Calculations on ordered Cd$_{0.2}$Hg$_{0.8}$S in I$\bar{4}$m2 with r2SCAN (remark: without LO-TO splitting) yield a highest phonon wavenumber at q = 0 (without LO–TO splitting) of 273 cm-1.
When unstrained Te (P3221) is measured, the highest zone-centre phonon is 141 cm⁻¹ (Raman at room temperature). Calculations on Te-I ((0001) plane strained biaxially by +3%, remaining dimensions unchanged) with LDA (remark: without LO-TO splitting) yield a highest phonon wavenumber at q = 0 (without LO–TO splitting) of 126 cm-1.
With SevenNet-0 (machine-learned potential), we obtain for Sn$_2$CSi$_5$ in P$\bar{4}$2m (remark: without LO-TO splitting) a highest phonon wavenumber at q = 0 (without LO–TO splitting) of 585 cm-1.
With PET-OMAD-S (machine-learned potential), we obtain for NbSiC$_2$ in P6$_3$mc (remark: without LO-TO splitting) a highest phonon wavenumber at q = 0 (without LO–TO splitting) of 726 cm-1.
Experimentally, HfO2 (monoclinic, P21/c) has a highest zone-centre phonon of 774 cm⁻¹ (highest Raman-active mode, Raman spectroscopy). Calculations on anatase HfO$_2$ with r2SCAN (remark: without LO-TO splitting) yield a highest phonon wavenumber at q = 0 (without LO–TO splitting) of 666 cm-1.
With PET-OMat-S+D3(BJ) (machine-learned potential), we obtain for Sb2S3 in R-3m (-2.4% biaxial strain in the (0001) plane) (remark: without LO-TO splitting) a highest phonon wavenumber at q = 0 (without LO–TO splitting) of 304 cm-1.
With MACE-MPA-0 (machine-learned potential), we obtain for NaSr$_2$O$_6$Cl in Fm$\bar{3}$m (remark: without LO-TO splitting) a highest phonon wavenumber at q = 0 (without LO–TO splitting) of 635 cm-1.
With LDA, we obtain for Au2Pb in Fd-3m (+1.6% biaxial strain in the (001) plane) (remark: doubtful: the k-mesh, or the interpolation on it, may be too coarse; without LO-TO splitting) a highest phonon wavenumber at q = 0 (without LO–TO splitting) of 194 cm-1.
With GFN1-xTB (tight binding), we obtain for WNbSSe$_3$ in P3m1 (remark: without LO-TO splitting) a highest phonon wavenumber at q = 0 (without LO–TO splitting) of 329 cm-1.
With PBE+D4, we obtain for MgI$_2$ in R$\bar{3}$m (under biaxial strain of -2.4% in the (0001) plane) (remark: without LO-TO splitting) a highest phonon wavenumber at q = 0 (without LO–TO splitting) of 281 cm-1.
Calculations on HfNiGe in F$\bar{4}$3m with PBE (remark: without LO-TO splitting) yield a highest phonon wavenumber at q = 0 (without LO–TO splitting) of 237 cm-1.
Calculations on Ta$_2$NbN$_3$ in R32 with LDA (remark: doubtful: differences from other cells or methods may come from unequal k-meshes, smearings or other settings; without LO-TO splitting) yield a highest phonon wavenumber at q = 0 (without LO–TO splitting) of 593 cm-1.
Calculations on NaCl-type SnSe with PBEsol (remark: doubtful; without LO-TO splitting) yield a highest phonon wavenumber at q = 0 (without LO–TO splitting) of 38 cm-1.
Measurements on CsCl (Pm-3m) find a highest zone-centre phonon of 101 cm⁻¹ (film, far-infrared transmission). Calculations on B1 CsCl with rSCAN (remark: without LO-TO splitting) yield a highest phonon wavenumber at q = 0 (without LO–TO splitting) of 101 cm-1.
Calculations on MgAg$_2$ in Immm (-2.25% axial strain along [001] at fixed cross-section) with r2SCAN (remark: without LO-TO splitting) yield a highest phonon wavenumber at q = 0 (without LO–TO splitting) of 235 cm-1.
Calculations on ordered Si$_{0.5}$Sn$_{0.5}$ in C2/c (under biaxial strain of +1% in the (001) plane) with PBE (remark: without LO-TO splitting) yield a highest phonon wavenumber at q = 0 (without LO–TO splitting) of 451 cm-1.
With SevenNet-0 (machine-learned potential), we obtain for ordered Ge$_{0.875}$Si$_{0.125}$ in P3m1 (remark: without LO-TO splitting) a highest phonon wavenumber at q = 0 (without LO–TO splitting) of 313 cm-1.
With GFN1-xTB (tight binding), we obtain for ordered Ge$_{0.75}$Si$_{0.25}$ in P3m1 (under biaxial strain of +1.5% in the (0001) plane) (remark: without LO-TO splitting) a highest phonon wavenumber at q = 0 (without LO–TO splitting) of 309 cm-1.
With PBEsol, we obtain for AlInGa2O6 in #164 (remark: without LO-TO splitting) a highest phonon wavenumber at q = 0 (without LO–TO splitting) of 677 cm-1.
Calculations on HfSi$_2$GeO$_8$ in P2/m with MACE-MPA-0+D3(BJ) (machine-learned potential) (remark: without LO-TO splitting) yield a highest phonon wavenumber at q = 0 (without LO–TO splitting) of 881 cm-1.
With PET-OMat-S (machine-learned potential), we obtain for Pd4Au3Ag2Cd3 in P-3m1 (remark: without LO-TO splitting) a highest phonon wavenumber at q = 0 (without LO–TO splitting) of 156 cm-1.
With PBEsol, we obtain for Cu$_2$InAlO$_4$ in C2/m (remark: without LO-TO splitting) a highest phonon wavenumber at q = 0 (without LO–TO splitting) of 705 cm-1.
In experiments on unstrained GaAs (F-43m), the highest zone-centre phonon is 269 cm⁻¹ (far-infrared ellipsometry). With Tersoff (force field), we obtain for zinc-blende GaAs in F$\bar{4}$3m ((001) plane strained biaxially by +3%, remaining dimensions unchanged) (remark: without LO-TO splitting) a highest phonon wavenumber at q = 0 (without LO–TO splitting) of 324 cm-1.
With MACE-MPA-0+D3(BJ) (machine-learned potential), we obtain for MgZnSn$_2$O$_6$ in Cm (remark: without LO-TO splitting) a highest phonon wavenumber at q = 0 (without LO–TO splitting) of 647 cm-1.